We ran GGA-PBEsol on BaCO<sub>3</sub> in R3m (uniaxially strained by +4.5% along [0001]) and found that its Hill shear modulus is 23.68 GPa, its VRH Young's modulus is 61.12 GPa, its elastic stiffness coefficient c<sub>11</sub> is 117.0 GPa, its elastic stiffness coefficient c<sub>12</sub> is 42.66 GPa and its elastic stiffness coefficient c<sub>13</sub> is 33.75 GPa.

We ran r2SCAN meta-GGA on AlB2-type NbB<sub>2</sub> (+2% biaxial strain parallel to (11-20)) and found that its lowest zone-centre optic mode frequency (negative when imaginary) is 376.8 cm⁻¹, its e-ph coupling constant is 0.919 and its electronic mean free path ℓ at 300 K is 5.413 nm. Experiment gives unstrained NbB2 (P6/mmm) an electron–phonon coupling constant of 0.36 (polycrystal, by McMillan's formula, McMillan formula from calorimetric Tc and Debye temperature).

We ran GGA-PBEsol on potassium silver chloride (K<sub>3</sub>AgCl<sub>4</sub>) in Pm-3m and found that its electron effective mass m* is 0.37 m_e.

When rock-salt YAs in Fm-3m (-4.5% biaxial strain parallel to (001)) is calculated with PET-OMat-S (machine-learned potential), the E<sub>strain</sub> is 69.88 meV per atom and the mean in-plane normal stress in the tension-positive convention is -11.26 GPa.